With MACE-MPA-0 (machine-learned potential), we obtain for β-cuprous aluminate (remark: without LO-TO splitting) a highest phonon wavenumber at q = 0 (without LO–TO splitting) of 779 cm^-1. Experiment gives CuAlO2 (rhombohedral delafossite, R-3m) a highest zone-centre phonon of 767.2 cm⁻¹ (Raman spectroscopy).
With GGA-PBEsol, we obtain for In1 La1 Si1 Zn2 (space group No. 107) a DOS within ~0.2 eV of EF of 0.360 states/eV per atom, a Drude plasma energy ħω_p averaged over directions of 3.617 eV, an intraband plasma energy for polarisation parallel to the basal plane of 3.925 eV, an intraband plasma frequency ωp (E ∥ c) of 2.905 eV, a ρ0λ averaged over transport directions of 22.43 10⁻¹⁶ Ω m² and a basal-plane ρλ of 19.60 10⁻¹⁶ Ω m².
Calculations on VIrSn (space group F-43m) with r2SCAN meta-GGA yield a lowest Γ-point phonon frequency excluding acoustic modes (imaginary reported as negative) of 197.2 cm^-1, an average κL at 300 K of 14.23 W/m-K and an average κL at 300 K (isotopically pure) of 14.41 W/m-K.
Calculations on Cl4 Cs1 Tl1 Zn1 (space group No. 107) with r2SCAN meta-GGA yield a calculated band gap Eg of 3.9 eV.
With HSE06 hybrid DFT, we obtain for Al1 Ba1 Zn3 (space group No. 107) a C33 of 54.31 GPa, a C44 of 26.19 GPa, a Poisson's ratio (Voigt–Reuss–Hill average) of 0.293, a speed of sound (longitudinal, polycrystalline) of 3.733 km/s, a transverse sound velocity vt of the polycrystalline aggregate of 2.021 km/s and a ΘD (elastic) of 235.7 K.
Calculations on B2 MnPd (space group Pm-3m) (+5.4% shear strain between [110] and [001]) with HSE06 hybrid DFT (remark: not the ground state) yield a DOS within ~0.2 eV of EF of 0.403 states/eV per atom, a spin polarization near EF of -31.08 %, a largest on-site spin moment of 4.472 μ_B, an elastic strain energy of 10.48 meV atom⁻¹ and a τ of 3.932 GPa. Measurements on unstrained MnPd (CuAuI type, P4/mmm) find an ordered moment of 4.4 μB (for Mn, 298 K, neutron diffraction).
Calculations on Pb5SnS5Te (space group P3m1) (-1% biaxial strain in the (11-20) plane) with r2SCAN+rVV10 yield an a of 4.110 angstrom, a unit-cell edge length c of 22.63 angstrom, a density ρ of 7.168 g/cm^3, an average nearest-neighbour interatomic distance of 2.865 angstrom, a minimum distance from S to its nearest neighbors of 2.834 angstrom and a maximum first-shell bond length around sulfur of 3.218 angstrom.
With r2SCAN meta-GGA, we obtain for Mg5 P4 Sr1 (space group No. 164) (remark: without LO-TO splitting) a highest phonon wavenumber at q = 0 (without LO–TO splitting) of 361 cm^-1.
With GAM, we obtain for Nb2AgC (space group R-3m) a heat of formation of 0.0 eV/atom.
Calculations on N1 Ni2 Si2 Sr1 (space group No. 139) (+3% uniaxial strain along [100]) with r2SCAN meta-GGA yield a lowest Γ-point phonon frequency excluding acoustic modes (imaginary reported as negative) of 137.1 cm^-1.
With r2SCAN meta-GGA, we obtain for MgZn2Se3 (space group I-4m2) (-3% biaxial strain in the (001) plane) a volume per atom of 23 Å³/atom.
With PET-OMAD-S (machine-learned potential), we obtain for As1 Ga2 In3 N4 (space group No. 160) (remark: without LO-TO splitting) a highest phonon wavenumber at q = 0 (without LO–TO splitting) of 647 cm^-1.